Calculated properties

We ran PBEsol on Al4NAs2P (R3m) (remark: without LO-TO splitting) and found that its top zone-centre optical mode is 667 cm⁻¹.
When Nb3W2V (P4/mmm, No. 123) is calculated with HSE06, the lowest zone-centre optic mode frequency (negative when imaginary) is 46.47 cm⁻¹.
We ran r²SCAN+SOC on ZrAuCu4 (P6/mmm, No. 191) and found that its atomic volume is 14.5 Å³ per atom.
We ran PBEsol on ReFePd (P3m1, No. 156) (remark: not the ground state; doubtful) and found that its Debye temperature from elastic constants is 420.4 K.
We ran HSE06 on ZrTaPd10 (C2/m, No. 12) and found that its formation energy per atom is -0.65 eV per atom.
When zinc-blende PbTe (F-43m) is calculated with BLYP, the highest zone-center phonon frequency of the computed cell is 93.85 cm⁻¹.
We ran r2SCAN on ordered Sc0.4Al0.6N (Imm2, No. 44) (remark: without LO-TO splitting) and found that its top zone-centre optical mode is 768 cm⁻¹.
We ran SG4 on Ti2InN (P63/mmc, No. 194) and found that its density of states within about 0.2 eV of the Fermi energy is 0.554 states/eV per atom.
When Ra3Sr3S2O4 (P-1, No. 2) is calculated with r2SCAN, the formation energy per atom is -2.48 eV per atom.
When Al3As2Sb (P3m1, No. 156) is calculated with r2SCAN, the hole conductivity effective mass (directional harmonic mean) is 0.256 m0, the shear modulus (VRH average) is 39.77 GPa, the modulus of elasticity (Hill average) is 99.88 GPa, the C11 is 127.8 GPa and the C12 is 41.12 GPa.
We ran HSE06+D3(BJ) on BiSbS2Br2 (P-1, No. 2) and found that its theoretical bandgap energy is 2.07 eV.
When Ti2Ni3 (C2/m, No. 12) (on the lattice of Ti2Au3) is calculated with HSEsol, the density of states within about 0.2 eV of the Fermi energy is 0.477 states/eV per atom.
When rock-salt quicklime (+0.8% uniaxial strain along [110]) is calculated with LDA, the static dielectric constant is 15.1. In the lab, unstrained CaO (Fm-3m) shows a static permittivity of 11.8 (283 K, dielectric measurement at 2 MHz).
When Zr4C5 (I4/m, No. 87) (on the lattice of Ti4C5) is calculated with MACE-MPA-0 (machine-learned potential) (remark: without LO-TO splitting), the top zone-centre optical mode is 721 cm⁻¹.
When Li2RaSiS4 (I-42m, No. 121) is calculated with PBEsol, the C13 is 29.59 GPa, the C33 is 60.17 GPa, the C44 is 18.24 GPa, the Poisson's ratio (Hill) is 0.297, the speed of sound (longitudinal, polycrystalline) is 4.392 km/s and the polycrystalline shear wave velocity is 2.360 km/s.
When BaCdGa2Al (I-4m2, No. 119) is calculated with optPBE-vdW, the atomic volume is 24.5 Å³ per atom.
When AlB4N3P2 (Imm2, No. 44) is calculated with PBEsol (remark: doubtful), the average high-frequency dielectric constant is 7.850, the Tr(κL)/3 at 300 K is 9.049 W m⁻¹ K⁻¹, the isotropic average of the lattice thermal conductivity tensor at 300 K in the absence of isotopic disorder is 9.147 W m⁻¹ K⁻¹ and the directionally averaged long-wavelength refractive index is 2.802.
We ran r2SCAN on Th2NAsO (P3m1) (+1.5% biaxial strain in the (0001) plane, other dimensions held) and found that its average nearest-neighbor distance is 2.502 Å, its shortest center-to-vertex distance in the As coordination polyhedron is 3.062 Å and its distance from arsenic to the furthest atom in its first coordination sphere is 3.626 Å.
When ScGa3N3As (P3m1, No. 156) is calculated with PBEsol, the atomic volume is 14.5 Å³ per atom.
We ran PET-MAD-S 1.6+D3(BJ) (machine-learned potential) on YTeBr (Pmmn, No. 59) (-1% biaxial strain in the (001) plane) and found that its E(ε) − E(0) is 1.868 meV per atom and its average in-plane normal stress (+ tensile, − compressive) is -0.884 GPa.
When NbO2At (Cmcm, No. 63) is calculated with rVV10, the formation energy per atom is -2.14 eV per atom.
We ran GW (G0W0@r²SCAN) on Cu2AlBSe4 (I-4) and found that its theoretical bandgap energy is 2.28 eV.
When Sr2CN2F2 (P-3m1, No. 164) is calculated with optB88-vdW (remark: doubtful), the hole conductivity effective mass (directional harmonic mean) is 6.088 m0.
When CoMo3 (Immm) (-0.5% uniaxial strain along [001]) is calculated with r2SCAN, the density of states within about 0.2 eV of the Fermi energy is 0.750 states/eV per atom, the average Fermi velocity is 4.560 10⁵ m/s, the near-EF spin polarization is 6.54 % and the largest local magnetic moment (spin contribution) is 1.840 μB.
We ran rVV10 on GeO2 (P-3m1) and found that its atomic volume is 11.3 Å³ per atom. Measurements on GeO2 (P42/mnm) find a volume of 9.26 Å³/atom (diffraction).
When TaPt5 (C2/m, No. 12) (+3% biaxial strain in the (001) plane) is calculated with EAM (force field), the atomic volume is 15.9 Å³ per atom.
We ran sX-LDA on CuGeF6 (P-1, No. 2) (-1.5% biaxial strain in the (001) plane, other dimensions held) and found that its net magnetic moment μ is 0.12 μB/atom.
We ran r2SCAN on Fe5Pt (Cmmm) and found that its atomic volume is 12.5 Å³ per atom.
When Ti2N2O (C2/m, No. 12) (on the lattice of Hf2N2O) is calculated with PBEsol (remark: without LO-TO splitting), the top zone-centre optical mode is 694 cm⁻¹.
When ordered Hf0.5Ti0.5Ge2 (Amm2, No. 38) (+2.4% biaxial strain in the (001) plane) is calculated with r2SCAN, the a is 3.798 Å, the b is 3.813 Å, the c-axis length is 14.45 Å, the ρ_calc is 8.201 g cm⁻³, the average nearest-neighbor distance is 2.683 Å and the shortest center-to-vertex distance in the Ti coordination polyhedron is 2.750 Å.
We ran PBEsol+DMFT on CuCrSe2 (R3m) and found that its largest long-lived d-shell local moment in the paramagnetic state is 3.299 μB and its highest instantaneous on-site magnetic moment of the d electrons is 3.517 μB.
We ran optB88-vdW on SrCaMgAsP (Cmc21, No. 36) and found that its atomic volume is 25.5 Å³ per atom.